Simulation summary

formula	symmetry	system	method	volume [Å3/atom]	experiment
Pt4Ni5	I4/m	-	EAM (force field)	12.4	-
VWGe4	C2/m	-2.4% isotropic strain within the (100) plane	vdW-DF2	16.3	-
Cd2Hg2Te3S	P1	-2% uniaxial deformation along [001]	DFT-r2SCAN	32.6	-
NiZnAs	F-43m	-	HSE12	14.6	-
V2CuGa	Ama2	-	MACE-MPA-0 (machine-learned potential)	13.4	-
HfZr2SiC4	P3m1	-	r2SCAN-L	14.8	-
Zn4SiGe3O12	Cm	+2% biaxial strain in the (010) plane	DFT-r2SCAN	13.5	-
CrGa	Pm-3m	-	MACE-MPA-0 (machine-learned potential)	14.5	CrGa (R-3m): volume 13.78 Å³/atom (diffraction)